Computed values

PBEsol run on Hf₅Si (R32, rhombohedral) (remark: without LO-TO splitting) finished: highest phonon wavenumber at q = 0 (without LO–TO splitting) = 320 1/cm
rVV10 run on NbMoSSe₃ (P3m1, trigonal) (remark: without LO-TO splitting) finished: highest phonon wavenumber at q = 0 (without LO–TO splitting) = 392 1/cm
r2SCAN+D3(BJ)-ATM run on FrGaO₂ (I4̄2d, tetragonal), -3.6% biaxial strain in the (001) plane, other dimensions held (remark: without LO-TO splitting) finished: highest phonon wavenumber at q = 0 (without LO–TO splitting) = 883 1/cm
r2SCAN run on NaInHfF6 (P312) (remark: without LO-TO splitting) finished: highest phonon wavenumber at q = 0 (without LO–TO splitting) = 577 1/cm
r2SCAN run on FrCs₃Br₄ (Cmmm, orthorhombic), -2.25% biaxial strain in the (010) plane (remark: without LO-TO splitting) finished: highest phonon wavenumber at q = 0 (without LO–TO splitting) = 90 1/cm
r2SCAN run on ZrIrCu (Cmcm, orthorhombic) (remark: without LO-TO splitting) finished: highest phonon wavenumber at q = 0 (without LO–TO splitting) = 228 1/cm
rVV10 run on Sn₂PtS₃Te₃ (P3m1, trigonal) (remark: without LO-TO splitting) finished: highest phonon wavenumber at q = 0 (without LO–TO splitting) = 275 1/cm
HSE06 run on V₂Fe (Fddd, orthorhombic) (remark: without LO-TO splitting) finished: highest phonon wavenumber at q = 0 (without LO–TO splitting) = 357 1/cm
PBEsol run on In₄GeSb₂Te (I4̄2m, tetragonal) (remark: without LO-TO splitting) finished: highest phonon wavenumber at q = 0 (without LO–TO splitting) = 224 1/cm
PBEsol run on NbZr4TiN6 (P4mm) (remark: without LO-TO splitting) finished: highest phonon wavenumber at q = 0 (without LO–TO splitting) = 626 1/cm
r2SCAN run on Ta₈In (I4/mmm, tetragonal), on the lattice of Ta8Al (remark: without LO-TO splitting) finished: highest phonon wavenumber at q = 0 (without LO–TO splitting) = 193 1/cm
Stillinger-Weber (force field) run on wurtzite ZnS (P63mc), +4.5% shear strain between [1-100] and [0001] (remark: without LO-TO splitting) finished: highest phonon wavenumber at q = 0 (without LO–TO splitting) = 474 1/cm [experiment: unstrained ZnS (F-43m): highest zone-centre phonon 278 cm⁻¹ (at 16 K, by Raman scattering)]
r2SCAN run on MnAgF₆ (R3̄, rhombohedral) (remark: doubtful; without LO-TO splitting) finished: highest phonon wavenumber at q = 0 (without LO–TO splitting) = 599 1/cm
PBEsol run on BaSrLaRuO₆ (R3, rhombohedral) (remark: not the ground state; without LO-TO splitting) finished: highest phonon wavenumber at q = 0 (without LO–TO splitting) = 719 1/cm
HSE06 run on CdPbF6 (R-3) (remark: doubtful: it relaxed to a cell whose proportions differ from the given one's by over 8%; without LO-TO splitting) finished: highest phonon wavenumber at q = 0 (without LO–TO splitting) = 572 1/cm
PBEsol run on YGe₃ (Cmcm, orthorhombic), +1% uniaxial strain along [010] (remark: without LO-TO splitting) finished: highest phonon wavenumber at q = 0 (without LO–TO splitting) = 247 1/cm